First-principles data

Rb4Cu2Fe4O9 (rubidium copper iron oxide) (C2) | r²SCAN | atomic volume 17.8 Å3/atom
AgI (P321) | r²SCAN | atomic volume 32.7 Å3/atom [experiment: AgI (P6mm): volume = 34.45 Å³/atom (diffraction)]